Calculated properties

Crystal; Symmetry; System; Functional; Remark; Result; experiment
monoclinic iron(II) pyrophosphate; P21/c, no. 14; neutral native O interstitial, 44-atom host supercell; HSE06; doubtful; calculated widest gap near the Fermi level 1.060 eV; -
gamma-magnesium orthogermanate; -; Cd atom occupying a Mg lattice site, substitution level 1/16; LDA; doubtful: it includes the strain energy of another functional's geometry; substitution energy 4.50 eV; -
tetragonal Al4Rh5Zr(101); P4/mmm, no. 123; 8.7 Å slab; r²SCAN; -; density of states within about 0.2 eV of the Fermi level 0.411 states/eV per atom; -
Ag2CuSnSe4; I-42m; neutral Se-on-Sn antisite, 32-atom cell; mBEEF; -; density of states within about 0.4 eV of the Fermi level 0.510 states/eV per atom; -
CsK3Te2Cl8I4; P-4m2; -; TASK; -; "onset of strong absorption (10 per μm) 2.747 eV; reflectance at 589 nm 14.98 %; refractive index at 589 nm 2.263; extinction coefficient at 589 nm 0.000; refractive index at 193 nm 1.742; extinction coefficient at 193 nm 1.016"; -
tetragonal Pd2Sc3Zn; P4/mmm, no. 123; -; PET-MAD-S 1.6 (machine-learned potential); -; volume 18.1 Å³ per atom; -
Ca2Pd3AuSi4; P-4m2; neutral Pd vacancy (site 3 of 3), 40-atom cell; HSE06; -; density of states within about 0.4 eV of the Fermi level 0.381 states/eV per atom; -
rhombohedral InS2Te(11-20); R-3m, no. 166; 13.2 Å slab; HSE06; -; calculated band gap 0.00 eV; -
orthorhombic Cs3FH2; Immm, no. 71; -; GGA-PBEsol; -; calculated band gap 2.62 eV; -
monoclinic CdMgS2SeZn; Cc, no. 9; -; PET-MAD-S 1.6 (machine-learned potential); -; "shear modulus (Hill average) 21.08 GPa; Young's modulus (Hill average) 56.62 GPa; highest zone-centre vibration of the computed cell 342.8 cm⁻¹; energy of mixing from Mg2CdS2Se and Zn2CdS2Se in the Cmc21 structure 3.842 meV/atom; Poisson's ratio (Hill average) 0.343; longitudinal speed of sound in a polycrystal 4.653 km/s"; -
tetragonal Pb2SSe(110); I41/amd, no. 141; 4.2 Å slab; optB88-vdW; -; calculated band gap 1.62 eV; bulk PbS0.5Se0.5 (alloy, Fm-3m): band gap = 0.33 eV (300 K)
Sc4FeCo3; I4/mmm; (100) surface, 4.3 Å film; HISS; -; calculated band gap 0.00 eV; -